DFT results

monoclinic PtSe$_4$Zr in P2/m, No. 10, freestanding sheet, N = 2 layers; DFT-LDA (remark: doubtful: the cells may differ in a second way, such as a distortion that only some of them made, so their differences needn't come from the stated change); VBM depth below vacuum 5.6 eV
monoclinic O$_4$Pb$_3$Sn in Pm, No. 6, freestanding sheet, layer number N = 1; PBE+D3(BJ) (remark: doubtful); VBM depth below vacuum 4.9 eV
BiSb$_3$Se$_3$Te$_3$, freestanding sheet; PBEsol+D3(BJ); VBM depth below vacuum 4.7 eV
Cd2Be2S3Te in P3m1, (11-20) surface, 3.9 Å film; DFT (PBEsol); VBM depth below vacuum 5.9 eV
(11$\bar{2}$0) trigonal HgN$_2$Si surface in P3m1, No. 156, film thickness 9.4 Å; DFT (PBE) (remark: doubtful: the cells may differ in a second way, such as a distortion that only some of them made, so their differences needn't come from the stated change); VBM depth below vacuum 5.3 eV
(110) tetragonal ordered In$_{0.5}$Al$_{0.5}$Sb surface in I$\bar{4}$2d, No. 122, film thickness 6.7 Å; revPBE+D3(BJ); VBM depth below vacuum 4.5 eV
(10$\bar{1}$1) ε-In$_2$S$_3$ surface, film thickness 8.2 Å; DFT (PBE); VBM depth below vacuum 6.7 eV
(100) tetragonal O$_6$PbSrTiZr surface in I$\bar{4}$, No. 82, film thickness 11.4 Å; DFT (PBE); VBM depth below vacuum 5.9 eV
(010) monoclinic AlAsGa$_2$P$_2$ surface in Cm, No. 8, film thickness 7.8 Å; PBE0@PBE; VBM depth below vacuum 6.2 eV
V3ReS8, sheet; PBE+SOC; VBM depth below vacuum 6.0 eV
monoclinic Mo$_2$S$_6$W in Cm, No. 8, freestanding sheet, layer number N = 1; r²SCAN+D3(BJ); VBM depth below vacuum 6.1 eV
(110) tetragonal MgO$_4$W surface in I4$_1$/amd, No. 141, film thickness 7.1 Å; SCAN; VBM depth below vacuum 7.5 eV
(010) monoclinic Ba$_2$LaNbO$_6$ surface in C2/m, No. 12, film thickness 9.2 Å; PW91; VBM depth below vacuum 5.0 eV
Ge2SSe in Pmc21, sheet, 3 layers; DFT-LDA (remark: doubtful); VBM depth below vacuum 4.9 eV [measured: Ge2SSe (alloy, Pnma): ionisation energy 5.6 eV (XPS)]
monoclinic HfSSe in P2/m, No. 10, freestanding sheet, N = 2 layers; HSE06@PBE; VBM depth below vacuum 6.2 eV
I$_4$PbSn, freestanding sheet; HSEsol; VBM depth below vacuum 6.6 eV
2H-S$_2$Sn, freestanding sheet, layer number N = 1; DFT-LDA; VBM depth below vacuum 6.8 eV [measured: S2Sn (P-3m1): ionisation energy 6.54 eV]
(100) monoclinic ordered Hf$_{0.5}$Ti$_{0.5}$O$_2$ surface in C2/m, No. 12, film thickness 12.2 Å; PBE+U; VBM depth below vacuum 5.4 eV
In2GaAlN4 in P3m1, (11-20) surface, 5.1 Å film; PBE0@PBE; VBM depth below vacuum 6.4 eV
WSSe in Cm, sheet, 2 layers; LAK (remark: doubtful); VBM depth below vacuum 5.3 eV
(11$\bar{2}$0) rhombohedral ordered PbS$_{0.5}$Se$_{0.5}$ surface in R$\bar{3}$m, No. 166, film thickness 8.6 Å; rev-vdW-DF2; VBM depth below vacuum 4.7 eV
(100) monoclinic C$_3$Ge$_2$Si$_5$ surface in C2, No. 5, film thickness 11.4 Å; DFT (PBEsol) (remark: doubtful: the cells may differ in a second way, such as a distortion that only some of them made, so their differences needn't come from the stated change); VBM depth below vacuum 4.6 eV
rutile SnO2 in P42/mnm, (001) surface, 8.1 Å film; r²SCAN+rVV10; VBM depth below vacuum 6.8 eV [measured: SnO2 (rutile, P42/mnm): ionisation energy 8.5 eV]
(110) zinc-blende SZn surface in F$\bar{4}$3m, No. 216, film thickness 7.6 Å; DFT (PBE); VBM depth below vacuum 6.0 eV [measured: ionisation energy 7.5 eV ((110) face, photoemission)]
(001) orthorhombic Ag$_2$BaSe$_4$Ti surface in I222, No. 23, film thickness 8.4 Å; DFT-LDA; VBM depth below vacuum 5.7 eV
Pb3SSe2 in P-3m1, (11-20) surface, 4.3 Å film; DFT (PBE); VBM depth below vacuum 4.8 eV
hexagonal BP in P6$_3$/mmc, No. 194, freestanding sheet, N = 3 layers; rev-vdW-DF2; VBM depth below vacuum 5.3 eV
rhombohedral Bi$_2$MnTe$_4$ in R$\bar{3}$m, No. 166, freestanding sheet, N = 2 layers; revTPSS; VBM depth below vacuum 4.6 eV
(11$\bar{2}$0) hexagonal ordered Na$_{1.5}$Li$_{1.5}$Bi surface in P$\bar{6}$m2, No. 187, film thickness 10.4 Å; DFT (PBE); VBM depth below vacuum 3.5 eV
(010) β-AsLiSe$_2$ surface, film thickness 13.5 Å; DFT (PBEsol); VBM depth below vacuum 5.2 eV
ScZnInO4 in R3m, (11-20) surface, 8.5 Å film; DFT (PBEsol); VBM depth below vacuum 5.4 eV
(11$\bar{2}$0) trigonal ordered In$_{0.5}$Al$_{0.5}$N surface in P3m1, No. 156, film thickness 9.9 Å; DFT (PBEsol); VBM depth below vacuum 5.4 eV